Calculated properties

triclinic BaF4O2U (P-1) by HSE06 → calculated energy gap 5.0 eV
rhombohedral lead bismuth telluride PbBiTe3 (R3m) by optB86b-vdW → volume per atom 34 Å^3/atom
hexagonal Ti-Ta-Cu compound Ti2Ta2Cu3 (P6/mmm) by anisotropic Eliashberg theory in PBEsol → anisotropic Eliashberg T_c 3.0 K
hexagonal Th-Zr-Tc-Al compound ThZrTc3Al (P6_3mc) by the learned potential PET-MAD, at its own relaxed structure and not DFT's → equilibrium volume predicted by a machine-learned interatomic potential 18.33 Å^3/atom, E_f (MLIP energies, MLIP-relaxed geometries) -0.323 eV per atom, energy relative to competing phases from a machine-learning potential at its own optimized geometries 105 meV per atom
NbRu3C (Pm-3m) by r2SCAN → net magnetic moment μ 0.0 μ_B/atom
orthorhombic Y-Al-Sn compound YAlSn (Cmcm) by r2SCAN → Allen-Dynes logarithmic average frequency ω_ln calculated with the r2SCAN functional 14.8 meV, twice the first moment of the Eliashberg function α²F(ω) in r2SCAN 109 meV²
tetragonal potassium platinum bromide K2PtBr4 (P4/mmm) by r2SCAN+rVV10 → calculated Kane energy parameter of the lowest vertical band-to-band transition 0.00 eV
BaPdSb (P-6m2) by phonons alone in r2SCAN, at 300 K → r2SCAN electron mean free path at 300 K 6.6 nm
orthorhombic Mo-Pt compound MoPt2 (Immm) by r2SCAN → volume per atom 15 Å^3/atom; vs experiment: volume = 15.06 Å³/atom (diffraction)
SrPd2Bi2 (P21/m) by r2SCAN+rVV10, from the optical spectrum → Drude plasma energy ħω_p 3.98 eV
B11 CuTi by PBEsol → volume per atom 14 Å^3/atom; vs experiment: volume = 14.22 Å³/atom (diffraction)
PdSbTe (P213) by anisotropic Eliashberg theory in PBEsol → anisotropic Eliashberg T_c 0.1 K; vs experiment: PdSbTe (cobaltite type): superconducting temperature = 1.2 K (approximate)
CaIr2P2 (P3221) by HSE06 → calculated E_g^dir 0.72 eV
tetragonal BeCd2O7Si2 (P-42_1m) by an optimally tuned hybrid (PBE-based, with a spin-orbit correction) → calculated E_g^dir − E_g (optimally tuned hybrid) 0.12 eV
hexagonal lithium iridium silicide Li2IrSi3 (P6_3/mmc) by r2SCAN, for the best-conducting or the mean polarisation → lowest plasmon energy (best-conducting or mean polarization) 1.41 eV
rhombohedral mercury tin fluoride HgSnF6 (R-3), start: r²SCAN by G₀W₀@r2SCAN → smallest direct energy gap from single-shot GW with r²SCAN orbitals and eigenvalues 6.20 eV, E_g,dir − E_g (G0W0 on r2SCAN) 0.00 eV
Li3V2(PO4)3 (R-3) by r2SCAN+U → maximum atomic magnetic moment μ_max 1.57 μ_B, magnetization 0.21 T
orthorhombic magnesium titanium oxide Mg2TiO4 (Cmmm) by r2SCAN → optical permittivity ε_opt 3.74, wavenumber of the lowest optical phonon at the Γ point 98 cm^-1, maximum phonon frequency ω_max at Γ (with NAC) 759 cm^-1
orthorhombic NiSSe (Pmn2_1) by r2SCAN → density ρ 5.48 g/cm3, cohesive energy 3.73 eV per atom
cubic Hg-Pb compound HgPb3 (Pm-3m) by r2SCAN+rVV10, harmonic → softest optical mode frequency at the Γ point (r2SCAN, negative for an unstable mode) 38 cm^-1, max. phonon frequency at q = 0 (r2SCAN, without NAC) 70 cm^-1, lowest r2SCAN phonon frequency at zone-boundary points q = G/2 (negative if imaginary) -16 cm^-1, largest-magnitude imaginary frequency in the r2SCAN phonon spectrum (shown as negative, 0 if none) -16 cm^-1, upper limit of the r2SCAN phonon spectrum 81 cm^-1
monoclinic rubidium thallium tungsten oxide RbTlWO4 (C2/m) by r2SCAN → formation enthalpy -2.1 eV per atom
orthorhombic potassium zinc oxide K2ZnO2 (Ibam) by HSE06 → formation enthalpy -1.3 eV per atom
tetragonal palladium thallium iodide PdTl4I2 (I4/mmm) by r2SCAN+rVV10 → formation enthalpy -0.4 eV per atom
vacancy-ordered double perovskite Tl2ZrCl6 (Fm-3m) by HSE06 → calculated energy gap 4.5 eV